Simulation summary

LaMnSi₂ (Cmcm, No. 63) was studied in revTPSS (remark: the magnetic order is undecided), where its largest atomic magnetic moment equals 1.92 μB, its spontaneous magnetization equals 0.31 T, its absolute DOS spin polarization at EF equals 8 % and its E(lowest non-FM order) − E(FM) equals 1 meV per magnetic atom. Experimentally, LaMnSi2 (Cmcm) has an ordered moment of 2.07 μB (for Mn, 2 K, neutron powder diffraction) and a net moment of 0.45 μB/atom (extrapolated to infinite field, at 4.2 K, by magnetic measurements, on a polycrystal). CuFeO₃ (R3̄, No. 148) was studied in r2SCAN+U+rVV10, where its largest atomic magnetic moment equals 3.82 μB, its spontaneous magnetization equals 0.72 T and its E(lowest non-FM order) − E(FM) equals -260 meV per magnetic atom. FeLaSi (P4/nmm, No. 129) was studied in r²SCAN, where its largest atomic magnetic moment equals 2.42 μB, its spontaneous magnetization equals 0.00 T, its absolute DOS spin polarization at EF equals 0.00 % and its E(lowest non-FM order) − E(FM) equals -152 meV per magnetic atom. Gd₄Se₃Sn (I4/mmm, No. 139) was studied in HSE (remark: the magnetic order is undecided), where its largest atomic magnetic moment equals 7.11 μB, its spontaneous magnetization equals 0.00 T and its E(lowest non-FM order) − E(FM) equals -6 meV per magnetic atom. (NH₄)₂Cu(C₂O₄)₂ (P2₁/c, No. 14) was studied in r2SCAN+rVV10 (remark: the magnetic order is undecided), where its largest atomic magnetic moment equals 0.67 μB, its spontaneous magnetization equals 0.06 T and its E(lowest non-FM order) − E(FM) equals 0.0 meV per magnetic atom. Within r²SCAN, CoNi₂Sc₄ (R3̄m, No. 166) is found to have a largest atomic magnetic moment of 0.98 μB, a spontaneous magnetization of 0.00 T, an absolute DOS spin polarization at EF of 0.00 % and an E(lowest non-FM order) − E(FM) of -5 meV per magnetic atom. Within r²SCAN, CrNiSi (Pnma) is found to have a largest atomic magnetic moment of 2.96 μB, a spontaneous magnetization of 0.00 T, an absolute DOS spin polarization at EF of 0.00 % and an E(lowest non-FM order) − E(FM) of -102 meV per magnetic atom. Within r2SCAN+rVV10, CuSb2F12 (P-1) (remark: the magnetic order is undecided) is found to have a largest atomic magnetic moment of 0.80 μB, a spontaneous magnetization of 0.06 T and an E(lowest non-FM order) − E(FM) of 0.0 meV per magnetic atom. Zr3Fe4Ge4 (Immm) was studied in r²SCAN, where its largest atomic magnetic moment equals 2.43 μB, its spontaneous magnetization equals 0.00 T, its absolute DOS spin polarization at EF equals 0.00 % and its E(lowest non-FM order) − E(FM) equals -8 meV per magnetic atom. Within r²SCAN, FeGaMn (P6₃/mmc, No. 194) is found to have a largest atomic magnetic moment of 3.49 μB, a spontaneous magnetization of 1.75 T, an absolute DOS spin polarization at EF of 70 % and an E(lowest non-FM order) − E(FM) of 29 meV per magnetic atom. Within r²SCAN, AlCo₃Fe₂ (P3̄m1, No. 164) is found to have a largest atomic magnetic moment of 3.00 μB, a spontaneous magnetization of 1.71 T, an absolute DOS spin polarization at EF of 100 % and an E(lowest non-FM order) − E(FM) of 142 meV per magnetic atom. B₂CrO₆Y (R3̄, No. 148) was studied in r²SCAN (remark: the magnetic order is undecided), where its largest atomic magnetic moment equals 2.46 μB, its spontaneous magnetization equals 0.00 T and its E(lowest non-FM order) − E(FM) equals 0.0 meV per magnetic atom.